Simulation summary

crystal & space group & case & theory & result & experiment \\
\hline
perovskite KO$_{3}$Ta & - & - & TASK & calculated smallest direct gap 3.825 eV & smallest direct gap 4.15 eV (295 K, spectroscopic ellipsometry) \\
Al$_{4}$AsIn$_{2}$P$_{5}$ & No. 156 & constrained to the Ga$_{2}$Al$_{4}$P$_{5}$As lattice & DD-RSH-CAM & calculated band gap 1.9 eV & - \\
Na$_{2}$PdS$_{2}$ & No. 36 & - & DFT-PBEsol & formation energy -0.9 eV per atom & - \\
Ge5Si7 & P3m1 & - & TASK & calculated smallest direct gap 1.639 eV & - \\